Calculations on the (11-20) surface of Sc5C [R-3m] (9.8 Å film) with DFT-PBEsol yield a specific surface energy of 1.54 J/m².
With DFT (r2SCAN), we obtain for a (1 1 0)-oriented surface of ScTaCo2Bi2 [Pmn21] (7.7 Å thick) an E_vac − E_VBM of 3.78 eV.
Calculations on a substitutional Pd impurity at the Ge site (Pd(Ge)) in L12 Fe3Ge (1 of 8 replaced) with DFT (r2SCAN) yield a density of states within about 0.4 eV of the Fermi energy of 0.540 states/eV per atom, a spin polarization near the Fermi level of -18.94 % and a maximum site-projected spin moment of 2.718 Bohr magnetons.
With DFT-PBEsol, we obtain for the (110) surface of RuCuAl3 [I4mm] (6.6 Å film) a specific surface energy of 1.43 J/m².
Calculations on a substitutional Hf impurity at the Mo site (Hf(Mo)) in wolframite-type NiMoO4 (1 of 4 replaced) with HISS (remark: not the ground state) yield a computed energy gap between occupied and unoccupied states of 0.727 eV, a net spin magnetisation per cell of 6 Bohr magnetons and a maximum site-projected spin moment of 1.704 Bohr magnetons.
Calculations on a neutral Ti-on-Ir antisite in TiIrP [Pnma] (24-atom cell, from the pure elements) with DFT-PBEsol yield a defect formation enthalpy ΔH_f of 0.34 eV.
With SevenNet-l3i5 (machine-learned potential), we obtain for Hf2WSi2 [P4/mbm] (remark: without LO-TO splitting) an ω_max(Γ) of 407 cm-1.
With MACE-MPA-0 (machine-learned potential), we obtain for Ta8Nb [I4/mmm] a bulk modulus B_0 of 196 GPa.
With WC, we obtain for a (1 0 0)-oriented surface of Y2Zn2Al [P4/mbm] (6.9 Å thick) a workfunction of 2.20 eV.
With HSE12s, we obtain for a (1 0 0)-oriented surface of YZrGe [P4/nmm] (12.4 Å thick) a computed VBM–CBM gap of 0.00 eV.
Calculations on Li substituting for Si (site 1 of 2) in 4H-SiC [P63mc] (1 in 16) with DFT (r2SCAN) yield a unit-cell parameter a of 3.086 Å, a lattice constant c of 10.15 Å, a ⟨d_NN⟩ (dopant site, 4-fold coordination) of 2.102 Å and a per-atom volume change ΔV/V_0 of 1.410 %.
Calculations on Sc7Cl12 [R-3] with BLYP yield a density of states within about 0.4 eV of the Fermi energy of 0.767 states/eV per atom.
With hybrid DFT (HSE06), we obtain for a substitutional Al impurity at the In site (Al(In)) in SrNi4In2 [I4/mcm] (1 of 8 replaced) (remark: doubtful: it includes the strain energy of another functional's geometry) an energy of substitution of -0.97 eV.
With SOGGA, we obtain for a (1 0 0)-oriented surface of Pd2NiF8 [C2/m] (4.5 Å thick) (remark: not the ground state; doubtful) a magnetic moment per atom of 0.12 Bohr magnetons per atom.
With HSE12s+SOC, we obtain for a (1 0 0)-oriented surface of SrPt2InSb [P21/m] (9.4 Å thick) a density of states within about 0.2 eV of the Fermi energy of 0.404 states/eV per atom.
Calculations on a neutral Se vacancy (next to 1 In) in LaInOSe2 [Aem2] (30-atom cell, from the pure elements) with DFT (r2SCAN) yield a defect formation enthalpy ΔH_f of 1.70 eV.
With HISS, we obtain for PdAg5Sn2 [P3m1] a density of states within about 0.4 eV of the Fermi energy of 0.274 states/eV per atom.
Calculations on a substitutional In impurity at the Al site (In(Al)) (site 2 of 5) in Al5B2P2As5 [R3m] (1 of 15 replaced) with PET-OMat-S+D3(BJ) (machine-learned potential) yield an energy of substitution of 0.94 eV.
With r²SCAN+D3(BJ)-ATM, we obtain for a substitutional Sr impurity at the Y site (Sr(Y)) (next to 12 Y) in CaY3 [P-6m2] (1 of 27 replaced) a density of states within about 0.4 eV of the Fermi energy of 1.629 states/eV per atom.
With DFT-PBEsol, we obtain for a (1 1 0)-oriented surface of Rh2CoAl [Fm-3m] (4.2 Å thick) a workfunction of 4.93 eV.
Calculations on a sheet of IrPS3Se [C2/m] (1 layer) with TASK yield a computed E_g^dir of 2.089 eV.
With r²SCAN+SOC, we obtain for Ti3W4 [R-3m] a density of states within about 0.2 eV of the Fermi energy of 0.989 states/eV per atom.
With HISS, we obtain for ScMo2In4 [I4/mmm] a volume of 19.7 Å³/atom.
With DFT (r2SCAN), we obtain for Al substituting for Ga in chalcopyrite CuGaTe2 [I-42d] (1 in 10) a computed largest gap near E_F of 0.787 eV and a computed energy gap between occupied and unoccupied states of 0.787 eV. Experiment gives undoped CuGaTe2 (I-42d) a band gap of 1.2 eV.
Calculations on pyrophyllite dehydroxylate (Al2Si4O11) with HSE06+D3 yield a unit-cell parameter a of 5.188 Å, a lattice parameter b of 5.190 Å, a lattice constant c of 9.568 Å, a theoretical density of 2.558 g/cm^3, a mean nearest-neighbour (NN) spacing of 1.626 Å and a mean interlayer distance of 9.399 Å. Experimentally, it has a = 5.191 Å (powder X-ray diffraction, on the paper's own axes).
With MACE-MPA-0 (machine-learned potential), we obtain for CoPt2Ni3 [Cm] (remark: without LO-TO splitting) an ω_max(Γ) of 254 cm-1.
Calculations on a substitutional As impurity at the Ru site (As(Ru)) in modified-fluorite RuO2 (1 of 8 replaced) with MACE-MPA-0 (machine-learned potential) yield an energy of substitution of 0.20 eV.
With DFT-PBEsol, we obtain for a neutral Ni vacancy in NbIrNi4 [F-43m] (24-atom cell) an average outward relaxation of the first-neighbor shell around the defect of -0.100 Å and a largest host-atom relaxation distance of 0.117 Å.
Calculations on the (101) surface of Ag3Cu7 [P4/mmm] (11.2 Å film) with DFT-PBEsol yield a computed VBM–CBM gap of 0.00 eV.
With HISS, we obtain for a substitutional Au impurity at the Pt site (Au(Pt)) in L12 TiPt3 [Pm-3m] (1 of 24 replaced) a density of states within about 0.4 eV of the Fermi energy of 0.456 states/eV per atom.
With SOGGA, we obtain for the (010) surface of La3Ag2Ga4 [C2/m] (9.2 Å film) (remark: doubtful: it includes the strain energy of another functional's geometry) a specific surface energy of 1.26 J/m².
With HISS, we obtain for a sheet of Ga2S3 [Cmc21] (2 layers) an E_vac − E_VBM of 7.70 eV.